First-principles data

| crystal | space group | case | experiment | functional | remark | result |
|---|---|---|---|---|---|---|
| CdZn3Se2Te2 | Cm | - | - | mBEEF | - | electron effective mass m* 0.13 m_0 |
| (11-20) Li$_{4}$SrBi$_{2}$ surface | R-3m | slab thickness = 7.2 Å | - | r2SCAN+rVV10 | - | ionization potential (IP) 4.09 eV |
| A7 Sb | - | Hf$_{\mathrm{Sb}}$, sublattice concentration 1/54 | - | DFT-PBEsol | - | substitution energy 0.69 eV |
| HfPd$_{2}$In | - | (110) slab, around 10 angstroms thick, outermost indium swapped out for magnesium | - | mTASK | - | density of electronic states g(E) within roughly 0.2 eV on either side of the Fermi level 0.478 states/eV per atom |
| CaLa2SnN | P2/m | As substituting for Sn, 1 in 6 | - | DFT-r2SCAN | - | lattice parameter a 4.920 Å; unit-cell parameter b 5.057 Å; lattice parameter c 5.100 Å; mean distance between the dopant and its 12 nearest neighbours 3.534 Å; relative change in volume per atom -1.192 % |
| hexagonal Gd$_{2}$O$_{3}$ | - | F$_{\mathrm{O}}$ (6-fold site), sublattice concentration 1/18 | - | DFT-PBEsol | - | net magnetic moment of the simulation cell (spin only) 83 Bohr magnetons; maximum atom-resolved spin moment 6.791 Bohr magnetons |
| (0 1 0) ordered InP$_{0.5}$Sb$_{0.5}$ surface | P2$_{1}$/m | slab thickness = 5.5 Å | - | DFT-HSE06 | - | calculated VBM–CBM gap 0.00 eV |
| TaW$_{3}$Mo$_{2}$N$_{6}$ | Cm | - | - | DFT-r2SCAN | - | density of electronic states g(E) within roughly 0.4 eV on either side of the Fermi level 0.473 states/eV per atom |
| (0 1 0) HfZr$_{2}$MoC$_{4}$ surface | C2/m | slab thickness = 6.4 Å | - | DFT-HSE06 | - | density of electronic states g(E) within roughly 0.2 eV on either side of the Fermi level 0.245 states/eV per atom |
| ordered GaP$_{0.75}$Sb$_{0.25}$ | P3m1 | V$_{\mathrm{P}}$[0] (site 1 of 3), 32-atom host supercell | - | DFT-r2SCAN | - | average outward breathing displacement of the defect's nearest neighbours -0.526 Å; maximum host-atom displacement Δr$_{max}$ 2.283 Å |
| TiNi$_{4}$ | I4/m | - | - | MEAM (force field) | - | frequency of the lowest Γ-point optical mode (negative values denote imaginary frequencies) 159.1 cm^-1 |
| K₄ZnAsP | R3m | Rb atom occupying a K lattice site (next to 3 As, 6 K and 1 P), 1-in-16 replacement | - | DFT-PBEsol | - | substitution energy 0.07 eV |
| BaCaCu8P4 | C2/m | - | - | DFT-r2SCAN | - | density of electronic states g(E) within roughly 0.4 eV on either side of the Fermi level 0.341 states/eV per atom; mixing energy relative to BaCu$_{4}$P$_{2}$ and CaCu$_{4}$P$_{2}$ in the Cmmm structure 29.58 meV/atom |
| VW$_{4}$CrN$_{6}$ | P3m1 | - | - | DFT-PBEsol | - | lattice parameter a 2.803 Å; lattice parameter c 16.67 Å |
| Pb$_{4}$SnS$_{5}$ | C2/m | V$_{\mathrm{S}}$[0] (site 3 of 3), 30-atom host supercell | undoped Pb0.8Sn0.2S (alloy, Pnma): band gap = 1.22 eV (295 K, diffuse reflectance) | HISS | - | calculated maximum gap around the Fermi energy 0.457 eV; calculated gap between the highest occupied and lowest unoccupied levels 0.457 eV |
| Ag3Au5Sn | Imm2 | - | - | MS-B86bl | doubtful: it includes the strain energy of another functional's geometry | mixing energy relative to Ag$_{8}$Sn and Au$_{8}$Sn in the I4/mmm structure -50.56 meV/atom |
| Y$_{5}$Sc$_{4}$In$_{4}$ | P-1 | - | - | DFT-r2SCAN | - | lattice parameter a 4.750 Å; unit-cell parameter b 8.987 Å; lattice parameter c 8.987 Å |
| (0 1 0) Zr$_{6}$C$_{2}$O surface | Pnnm | slab thickness = 8.5 Å | - | SevenNet-l3i5 (machine-learned potential) | - | surface energy per unit area 1.29 J m-2 |
| Ca$_{2}$PtO$_{4}$ | Pbam | - | - | MACE-MPA-0+D3(BJ) (machine-learned potential) | without LO-TO splitting | highest optical phonon frequency at Γ 538 cm^-1 |
| NpO$_{2}$F$_{2}$ | R-3m | 2D sheet, 3-layer stack | - | HISS | - | calculated VBM–CBM gap 5.40 eV |
| Ti$_{3}$Cu$_{3}$O | Fd-3m | Al$_{\mathrm{Cu}}$ (12-fold site), sublattice concentration 1/12 | - | DFT-r2SCAN | doubtful: the average over energy may be far from the value at the Fermi level itself, and can even change the other way | density of electronic states g(E) within roughly 0.4 eV on either side of the Fermi level 0.833 states/eV per atom |
| Nb4NiAs | P4/mcc | (101) surface, 7.8 Å film | - | DFT-PBEsol | - | WF 4.15 eV |
| Cd4ZnTe5 | I-4 | - | - | DFT-PBEsol | - | electron effective mass m* 0.06 m_0 |
| NiCr2S4 | C2/m | (001) surface, 5.1 Å film | - | MACE-MPA-0 (machine-learned potential) | - | surface energy per unit area 0.87 J m-2 |
| (0 1 0) ordered Mg$_{0.5}$Hg$_{0.5}$S surface | Cm | slab thickness = 8.2 Å | - | DFT-HSE06 | - | ionization potential (IP) 6.70 eV |
| ScPS$_{4}$ | P-1 | 2D sheet, 1 layer thick | - | HSE06+D3 | - | mean NN distance 2.112 Å; geometric thickness (center to center of the outermost atoms) 4.895 Å; lattice parameter a 6.193 Å; unit-cell parameter b 6.462 Å |
| (1 0 0) Sc$_{5}$AsTe$_{5}$ surface | C2/m | slab thickness = 18.1 Å | - | DFT-PBEsol | - | surface energy per unit area 1.03 J m-2 |
| Al$_{2}$GeSe | I-42d | - | - | DFT-r2SCAN | - | harmonic average of the effective mass of holes over crystal directions 0.531 m_0 |
| In2AlPSb2 | I-4m2 | (100) surface, 8.8 Å film | - | r2SCAN+D4 | - | surface energy per unit area 0.64 J m-2 |
| CdPbP$_{2}$ | I-42d | - | - | DFT-r2SCAN | - | elastic stiffness c44 36.34 GPa; Hill-averaged Poisson ratio 0.297; aggregate compressional wave velocity V$_{P}$ 3.952 km s⁻¹; transverse wave speed c$_{T}$ in a polycrystalline solid 2.123 km s⁻¹; Debye temperature from elastic constants 235.0 K |
| SrAuBiSe$_{3}$ | P2$_{1}$/m | V$_{\mathrm{Se}}$[0] (next to 2 Au), 24-atom host supercell | - | DFT-r2SCAN | - | calculated maximum gap around the Fermi energy 0.651 eV; calculated gap between the highest occupied and lowest unoccupied levels 0.651 eV |
| Mo$_{2}$BC | Cmcm | - | - | DFT-r2SCAN | - | lattice parameter a 3.096 Å; unit-cell parameter b 17.41 Å; lattice parameter c 3.066 Å |